First-principles data

| Compound | Case | Method | Volume [Å³ per atom] | measured |
|---|---|---|---|---|
| β-TeO₃ | uniaxial [0001] strain of -1.5% | GGA-PBEsol | 11.7 | unstrained TeO3 (R-3c): volume 11.27 Å³/atom (diffraction) |